DFT results

At the DFT-LDA level, LuYO3 (space group P3m1) shows a C13 of 116.6 GPa, a C33 of 205.0 GPa, a C44 of 100.8 GPa, a polycrystalline Poisson's ratio ν (Hill average) of 0.349, a longitudinal sound velocity vl (polycrystalline) of 5.461 km/s and a S-wave velocity of the polycrystalline material of 2.629 km/s.

At the hybrid DFT (HSE06) level, Be4La2YScO10 (space group P1, #1) shows a calculated min. direct gap of 6.049 eV.

According to RPBE+D3, AgCuGa2Se4 (space group I-4, #82) has a calculated min. direct gap of 0.252 eV.

According to vdW-DF-cx, CaCoO2 (space group P4/mmm) (remark: without LO-TO splitting) has a highest-frequency Γ mode without LO–TO splitting of 622 1/cm.

At the DFT (r2SCAN) level, ZnCdSSe (space group Pm, #6) (uniaxial [010] strain of +2%) shows a first-shell Cd bond distance (max.) of 2.639 Å and an average lateral strain of -0.645 %.

According to MACE-MPA-0 (machine-learned potential), Pb2TiTaO6 (space group P4/mmm, #123) has a mean atomic volume of 13 Å^3/atom.

According to DFT (PBEsol), ScZnAlO4 (space group R3m) has a mean atomic volume of 11 Å^3/atom.

According to DFT (PBE), GaBAs2 (space group R3m) (at 6 GPa) has a unit cell dimension a of 3.650 Å, a lattice parameter c of 18.36 Å, a density ρ of 5.417 g/cm^3, a mean nearest-neighbour distance of 2.160 Å, a shortest B nearest-neighbour distance of 2.050 Å and a first-shell B bond distance (max.) of 2.197 Å.

At the DFT (PBE) level, SbAlP2 (space group P-4m2) shows a mean atomic volume of 25 Å^3/atom.

At the DFT-LDA level, Ga4PAs3 (space group P3m1, #156) shows a formation energy of -0.3 eV atom⁻¹.

According to DFT (PBEsol), Na6ZnTl2 (space group C2/m, #12) has a D(E) averaged from about 0.2 eV below to about 0.2 eV above EF of 0.406 states/eV per atom.

At the DFT (PBE) level, HfZrSnS6 (space group P3m1) (at 2 GPa) shows a ΔV/V of -2.670 %.

According to GLLB-SC, Ga2AlSb3 (space group P3m1, #156) has an electron effective mass m* of 0.04 m0.

According to DFT (r2SCAN), AlNbRu6 (space group P4/mmm, #123) (+2.4% (001) biaxial strain) has a mean atomic volume of 14 Å^3/atom.

At the SevenNet-l3i5 (machine-learned potential) level, Ti2Nb3CrN6 (space group P3m1) shows a formation energy of -1.1 eV atom⁻¹.

At the DFT (r2SCAN) level, TiWO4 (space group I-4m2, #119) (cell parameters taken from NbWO4) shows a calculated band gap Eg of 0.0 eV.

At the DFT (PBEsol) level, Ga3AlO6 (space group R3, #146) (uniaxial [1-100] strain of +1.2%) shows a unit cell dimension a of 4.987 Å, a lattice parameter c of 13.31 Å, a density ρ of 5.820 g/cm^3, a mean nearest-neighbour distance of 1.907 Å, a shortest Ga nearest-neighbour distance of 1.917 Å and a first-shell Ga bond distance (max.) of 2.120 Å.

When unstrained VFe (Pm-3m) is measured, the net moment is 0.41 μB/atom (roughly). According to DFT (PBEsol), VFe (space group Pm-3m) (on the lattice of VRu) (remark: doubtful) has a magnetic moment of 0.4 Bohr magnetons per atom.

At the AM05 level, ThNi4Al8 (space group I4/mmm, #139) shows a D(E) averaged from about 0.4 eV below to about 0.4 eV above EF of 0.383 states/eV per atom.

According to DFT (r2SCAN), HfZr3C4 (space group Pm-3m) has a mean atomic volume of 13 Å^3/atom.

According to PW91, a sheet of WMoO6 (+1.6% biaxial strain in its plane) (remark: doubtful) has an EA of 8.7 eV.

At the PBE+U level, Li10CoSn3O12 (space group C2, #5) shows a mean atomic volume of 10 Å^3/atom.

According to SevenNet-0 (machine-learned potential), W4MoN5 (space group P-6m2, #187) (+2% equibiaxial strain in (0001), other strain components zero) has a strain energy of 21.64 meV atom⁻¹ and a direction-averaged in-plane stress σip (positive for tension) of 15.86 GPa.

According to DFT (PBE), a 2D sheet of TiSn2S6 (biaxial in-plane strain ε = +1.5%) has a hole effective mass (harmonic mean over directions) of 0.350 m0, a strain energy of 4.147 meV atom⁻¹ and a mean normal membrane stress (tension positive) of 1.185 N/m.